DFT results

When trigonal WTaSe2Te2 in #156 is calculated with PBE+D3(BJ), the density is 9.441 g/cm³, the mean distance to the nearest neighbour is 2.632 Å, the lattice constant a is 3.457 Å, the lattice constant c is 13.22 Å and the mean distance from the Ta site to its 6 nearest neighbours is 2.680 Å.
Measurements on KNbO3 (Amm2) find a density of 4.62 g/cm³ (distorted perovskite) and a = 4.007 Å (perovskite, on the paper's own axes). When orthorhombic KNbO3 (potassium niobium oxide) in #38 is calculated with DFT-PBEsol, the density is 4.661 g/cm³, the lattice constant a is 3.963 Å, the lattice constant b is 5.681 Å and the lattice constant c is 5.697 Å.
When rhombohedral PbHgS2 in #160 is calculated with DFT-PBE, the density is 6.269 g/cm³, the mean distance to the nearest neighbour is 2.680 Å, the lattice constant a is 4.280 Å, the lattice constant c is 47.27 Å and the mean distance from the Hg site to its 4 nearest neighbours is 2.611 Å.
We ran DFT-PBE on Hf3PtS8 in R-3m and found that its density is 6.116 g/cm³, its mean distance to the nearest neighbour is 2.487 Å, its lattice constant a is 7.329 Å, its lattice constant c is 17.28 Å and its mean distance from the Hf site to its 6 nearest neighbours is 2.555 Å.
We ran rev-vdW-DF2 on Sc4C2Ge in R3m and found that its density is 3.547 g/cm³, its mean distance to the nearest neighbour is 2.304 Å, its lattice constant a is 3.661 Å and its mean distance from the Sc site to its first shell of neighbours is 2.289 Å.
In the lab, CaMg2Sb2 (P-3m1) shows a density of 3.95 g/cm³ (Al2CaSi2 type, direct density measurement) and a = 4.66, c = 7.58 Å (diffraction). When trigonal CaMg2Sb2 in #164 is calculated with DFT-PBE, the density is 3.821 g/cm³, the mean distance to the nearest neighbour is 2.951 Å, the lattice constant a is 4.689 Å, the lattice constant c is 7.582 Å and the mean distance from the Sb site to its 7 nearest neighbours is 3.054 Å.
When rhombohedral Zn2HfSiO6 in #146 is calculated with DFT-PBEsol, the density is 7.201 g/cm³, the mean distance to the nearest neighbour is 1.867 Å, the lattice constant a is 5.063 Å, the lattice constant c is 13.51 Å and the mean distance from the Si site to its 6 nearest neighbours is 1.813 Å.
When GaInO3 in R32 is calculated with DFT-PBEsol, the density is 6.886 g/cm³, the mean distance to the nearest neighbour is 2.031 Å, the lattice constant a is 5.284 Å, the lattice constant c is 13.92 Å and the mean distance from the Ga site to its 6 nearest neighbours is 2.028 Å.
We ran DFT-PBE on ScGa2AlO6 in R3 (R3 order with 54% unlike pairs) and found that its density is 5.022 g/cm³, its mean distance to the nearest neighbour is 1.937 Å, its lattice constant a is 5.076 Å and its lattice constant c is 27.33 Å.
When NiSe (phase not stated) is measured, the density is 7.2 g/cm³ (300 K). We ran DFT-PBEsol on cubic NiSe (nickel(II) selenide) in #216 and found that its density is 6.317 g/cm³, its mean distance to the nearest neighbour is 2.274 Å, its lattice constant a is 5.251 Å and its mean distance from the Ni site to its 4 nearest neighbours is 2.274 Å.
We ran DFT-r2SCAN on trigonal In2AlP3 in #156 and found that its density is 4.043 g/cm³, its mean distance to the nearest neighbour is 2.457 Å, its lattice constant a is 4.073 Å, its lattice constant c is 9.995 Å and its mean distance from the P site to its 4 nearest neighbours is 2.497 Å.
We ran DFT-PBEsol on tetragonal CoRuCu4 in #123 and found that its density is 8.360 g/cm³, its mean distance to the nearest neighbour is 2.400 Å, its lattice constant a is 3.437 Å, its lattice constant c is 6.966 Å and its mean distance from the Cu site to its 9 nearest neighbours is 2.532 Å.
When rhombohedral SrCaO2 in #166 is calculated with DFT (LDA), the density is 4.504 g/cm³, the mean distance to the nearest neighbour is 2.427 Å, the lattice constant a is 3.462 Å, the lattice constant c is 17.02 Å and the mean distance from the O site to its 6 nearest neighbours is 2.452 Å.
When cubic SrPbDySbO6 in #216 is calculated with DFT-PBE, the density is 7.518 g/cm³, the mean distance to the nearest neighbour is 2.215 Å, the lattice constant a is 8.417 Å and the mean distance from the Pb site to its 12 nearest neighbours is 2.978 Å.
When tetragonal Cs2CaV4O12 in #123 is calculated with DFT-r2SCAN, the density is 3.462 g/cm³, the mean distance to the nearest neighbour is 1.886 Å, the lattice constant a is 7.786 Å, the lattice constant c is 5.551 Å and the mean distance from the Ca site to its 8 nearest neighbours is 2.506 Å.
When tetragonal Nb2RuPt in #123 is calculated with DFT-r2SCAN, the density is 12.49 g/cm³, the mean distance to the nearest neighbour is 2.769 Å, the lattice constant a is 2.878 Å, the lattice constant c is 7.734 Å and the mean distance from the Pt site to its 12 nearest neighbours is 2.882 Å.